Computed values

## SrPbNb2O6 in I-42m
PBE results
volume: 13.5 Å³/atom

## K4Ag2AsBi in Amm2, +3% biaxial strain in the (001) plane
PBEsol results
longest distance from Ag to its first shell of neighbours: 3.370 Å
strain normal to the (001) plane: -2.282 %

## ordered PbS0.5Se0.5 in P4/nmm, +1.5% (001) biaxial strain
HSE06 results
computed band gap: 0.94 eV
measured: unstrained PbS0.5Se0.5 (alloy, Fm-3m): band gap 0.33 eV (300 K)

## elemental silver (Ag) in Fm-3m
LDA results
volume: 16.3 Å³/atom
measured: volume 17.06 Å³/atom (diffraction)